DFT results

- Cd2BiCl (P-6m2, No. 187): DFT-PBE volume 33.5 Å³ per atom
- Ga2AlAs3 (Imm2, No. 44), under uniaxial strain of +1.6% in the [010] direction, other dimensions fixed: HSE06@PBE computed direct band gap 1.217 eV
- In2Ga2P3As (R3m), -3% uniaxial strain along [0001]: DFT-r2SCAN average strain perpendicular to the loading direction 0.706 %
- K4SbTaO6 (P3, No. 143), -3% axial strain in the [0001] direction: SevenNet-l3i5+D3(BJ) (machine-learned potential) lowest Γ-point phonon frequency excluding acoustic modes (imaginary reported as negative) 69.67 cm-1
- Sn3V2S2Se8 (P3m1, No. 156): PET-OMat-S (machine-learned potential) (remark: doubtful: it includes the strain energy of another functional's geometry) E_form -0.39 eV per atom
- HfO2 (hafnia) (Pca2_1, No. 29), ε_biax = +2% in the (001) plane: PET-OMat-S (machine-learned potential) volume 11.6 Å³ per atom; vs lab value: unstrained HfO2 (P21/c): volume 11.53 Å³/atom (diffraction)
- Si2GeN4 (P2_1/m, No. 11), +1% axial strain in the [010] direction: DFT-PBEsol lowest Γ-point phonon frequency excluding acoustic modes (imaginary reported as negative) 133.3 cm-1
- MnFeTe2 (P-3m1, No. 164), +1% biaxial strain in (0001), no Poisson relaxation: DFT-PBEsol ⟨d_NN⟩ 2.627 Å, shortest bond length from Mn to its first coordination sphere 2.606 Å, maximum first-shell Mn–neighbour separation r_max 2.773 Å
- BaNb2P2O11 (R-3m, No. 166): DFT-PBE volume 15.2 Å³ per atom
- MnCo3Ni (R3m, No. 160): DFT-r2SCAN magnetic moment 1.97 μB/atom
- BaSb2 (P6/mmm, No. 191): DFT (LDA) E_form -0.68 eV per atom
- Fe4Co3 (R3, No. 146), P = 10 GPa: DFT-PBE (remark: doubtful) mean density of states in a window of roughly ±0.2 eV centred on E_F 1.126 states/eV per atom, spin polarisation in the vicinity of the Fermi level -33.33 %
- CuAlSe2 (R-3m): DFT-PBEsol (remark: without LO-TO splitting) highest optical phonon frequency at Γ 373 cm-1
- SnSi5C4Ge2 (P3m1, No. 156), ε_biax = -1.5% in the (10-10) plane: DFT-PBE cell length c 17.10 Å, D_calc 4.365 g/cc, ⟨d_NN⟩ 1.975 Å, shortest bond length from Ge to its first coordination sphere 2.259 Å, maximum first-shell Ge–neighbour separation r_max 2.364 Å, out-of-plane strain ε_⊥ for the (10-10) orientation 0.906 %
- β-strontium disilicide: DFT-r2SCAN mean density of states in a window of roughly ±0.2 eV centred on E_F 0.272 states/eV per atom, shear modulus (VRH average) 39.52 GPa, E_Hill 96.53 GPa, structural energy difference relative to the P4332 form 11.93 meV per atom, Poisson's ratio (Hill) 0.221, polycrystalline longitudinal sound velocity 5.623 km/s
- HoCoCd2Ga3 (P-4m2, No. 115), +3% biaxial strain in (001), no Poisson relaxation: MACE-MPA-0 (machine-learned potential) E(ε) − E(0) 17.08 meV per atom, average in-plane normal stress (+ tensile, − compressive) 4.329 GPa
- In2AlP3 (P3m1, No. 156), ε_biax = +2% in the (11-20) plane: DFT-PBE E(ε) − E(0) 8.051 meV per atom, average in-plane normal stress (+ tensile, − compressive) 2.600 GPa
- AlBNAs (P-6m2, No. 187): PET-MAD-S 1.6+D3(BJ) (machine-learned potential) elastic stiffness constant C44 4.27 GPa, Poisson's ratio (Hill) 0.270
- Sn6PbSi3 (Cm), -4.5% uniaxial strain along [100], other dimensions held: DFT-PBEsol mean density of states in a window of roughly ±0.2 eV centred on E_F 0.050 states/eV per atom, E(ε) − E(0) 19.19 meV per atom, uniaxial stress (tension positive) -4.603 GPa
- Ta2Nb3N5 (C2/m): DFT-r2SCAN E_form -1.11 eV per atom
- Ga3Al2Sb5 (Imm2, No. 44): vdW-DF-C09 computed electronic band gap 0.56 eV; vs lab value: Al0.4Ga0.6Sb (alloy, F-43m): band gap 1.16 eV (300 K, cast ingot, p-type 8.6e17 to 2.8e18 cm-3, optical)
- In2AsSb (P-4m2, No. 115), P = 1.5 GPa: RPBE volume 33.4 Å³ per atom
- CrFeCoSi (F-43m, No. 216), P = 10 GPa: DFT (LDA) mean density of states in a window of roughly ±0.2 eV centred on E_F 0.981 states/eV per atom, mean magnitude of the group velocity on the Fermi surface 1.614 10⁵ m/s, spin polarisation in the vicinity of the Fermi level -39.33 %, largest local magnetic moment (spin contribution) 1.583 μB
- GeSi2O6 (C2, No. 5), -0.75% axial strain in the [001] direction: DFT-PBE volume 13.6 Å³ per atom